First-principles data

At the r²SCAN+U level, KSrFeIrO₆ (space group I4̄) shows a mean atomic volume of 12.1 Å^3/atom.
At the PBE level, LiZrIrSn (space group F-43m) shows a mean atomic volume of 17.1 Å^3/atom.
At the r²SCAN+rVV10 level, SrInC₆Se₂ (space group P3) shows a mean atomic volume of 18.1 Å^3/atom.
At the HSEsol level, CsTlSn₂Se₆ (space group P3̄1m) shows a mean atomic volume of 34.1 Å^3/atom.
At the r2SCAN level, Gd7Pt6Bi7 (space group R3) shows a mean atomic volume of 26.4 Å^3/atom.
At the PBE level, ScFeCo3B4 (space group Pmn21) shows a mean atomic volume of 9.3 Å^3/atom.
According to r²SCAN+D4, H2SO4 (space group C2/c) has a mean atomic volume of 10.6 Å^3/atom. When H2SO4 (C2/c) is measured, the volume is 11.15 Å³/atom (diffraction).
According to r2SCAN, LiBF₄ (space group I4₁/amd) has a mean atomic volume of 9.5 Å^3/atom. In the lab, LiBF4 (P3121) shows a volume of 12.67 Å³/atom (200 K, diffraction).
According to r2SCAN, Cs2K2PdPt (space group P-6m2) has a mean atomic volume of 35.4 Å^3/atom.
At the r2SCAN level, Rh3Be4 (space group C2/m) shows a mean atomic volume of 10.2 Å^3/atom.
At the r2SCAN level, SrAu2F8 (space group I4/m) shows a mean atomic volume of 16.9 Å^3/atom.
According to r²SCAN+U, Ra₂NbWO₆ (space group Fm3̄m) has a mean atomic volume of 14.4 Å^3/atom.
At the r2SCAN level, Ni₄PdPt (space group P4/mmm) shows a mean atomic volume of 12.2 Å^3/atom.
At the PBE level, NiAlB (space group Pnma) shows a mean atomic volume of 10.0 Å^3/atom.
At the r²SCAN+rVV10 level, CoICl (space group Cc) shows a mean atomic volume of 29.9 Å^3/atom.
At the r2SCAN level, V2OsBe3 (space group P63/mmc) shows a mean atomic volume of 11.1 Å^3/atom.